Simulation summary

## Li5SbO5 in No. 12
HSE results
mean atomic volume: 10 A^3/atom
lab value: volume 9.64 Å³/atom (diffraction)

## AgZn2BO4 in I-42m
HSEsol results
calculated minimum vertical gap between the valence and conduction bands: 3.07 eV
calculated band gap with SOC: 2.03 eV
density: 6.41 g/cc
formation energy with respect to competing phases: 47 meV atom⁻¹

## Zr3SnO8 in No. 215
r²SCAN results
density: 6.41 g/cc
formation energy with respect to competing phases: 48 meV atom⁻¹
E_coh per atom: 6.81 eV per atom

## KAg2SbS4 in I-42m
r2SCAN+rVV10 results
density: 4.26 g/cc
formation energy with respect to competing phases: 8 meV atom⁻¹
E_coh per atom: 3.27 eV per atom

## Ti4MoC5 in No. 166
revTPSS results
net magnetization: 0.0 μ_B/atom

## Bi2MnScO6 in No. 15
r²SCAN results
mean atomic volume: 13 A^3/atom

## CaHg3Te4 in No. 215
r2SCAN+rVV10 results
shear modulus μ: 7 GPa
modulus of elasticity: 18 GPa

## ZrTi2C2 in No. 166, dilute Cu impurity
DFT-LDA results
solution energy of Cu on the C site: 0.62 eV
enthalpy of solution of Cu substituting for C at the solubility limit: 0.99 eV
ΔV per Cu-for-C substitution: 7.1 Å³

## MnRhGe in No. 62
r²SCAN results
largest atomic magnetic moment: 3.90 μB
μ_0M_s: 1.02 T
absolute spin polarisation at the Fermi level: 3 %
energy of the lowest non-ferromagnetic order relative to the ferromagnetic state: 26 meV per magnetic atom

## Y6GaS4 in Cmcm
GGA-PBEsol results
net magnetization: 0.0 μ_B/atom

## CuSn12Si16P3 in No. 1
r²SCAN results
mean atomic volume: 25 A^3/atom

## Ag32Sn7ReSe32 in No. 8
r2SCAN+rVV10 results
E_f: -0.2 eV per atom

## rocksalt ZrC in No. 225
r²SCAN results
E_f: -1.0 eV per atom
lab value: formation enthalpy -196.65 kJ/mol (298 K)

## As2Se5 in P-1
r²SCAN results
shear modulus μ: 4 GPa
modulus of elasticity: 9 GPa

## IrSb16Si15Te48 in No. 1
r2SCAN+rVV10 results
mean atomic volume: 32 A^3/atom

## Cd4SeS3 in Pmn21, interstitial C
r2SCAN, against HSE06's band edges results
defect donor level below the conduction band edge: 0.40 eV
deepest defect transition level, from the nearer of the VBM and CBM: 0.63 eV